Calculated properties

Formula & Space group & Case & measured & Theory & Remark & Result \\
\hline
MnSr3N3 & Cmcm & - & - & N12 & - & magnetic moment 0.00 μB/atom \\
Ag3SbO4 & C2/c & lattice fixed to that of Ag3AsO4 & - & DFT-PBEsol & - & density of states within about 0.4 eV of the Fermi level 0.265 states/eV per atom \\
HgNiLa2O6 & R-3 & - & - & DFT-PBEsol & doubtful & hole mass (harmonic mean over directions) 2.112 m_e \\
Ni9Rh2Cr & P4/mmm & - & - & SevenNet-l3i5 (machine-learned potential) & - & bulk modulus 204 GPa \\
Hg2Cd5S7 & R3m & - & - & Stillinger-Weber (force field) & - & volume 24.9 Å³/atom \\
CrRbSe2O8 & P-3 & parallel spin alignment & - & DFT-PBEsol & - & magnetic moment 0.25 μB/atom \\
C15 V2Ta & - & - & - & DFT-r2SCAN & - & density of states within about 0.2 eV of the Fermi level 1.588 states/eV per atom \\
BS (boron monosulfide) & P63/mmc & - & BS (rhombohedral layered r-BS, R-3m): band gap = 3.1 eV (powder, 300 K, UV-visible absorption spectroscopy) & DFT-r2SCAN & - & computed band gap 0.00 eV \\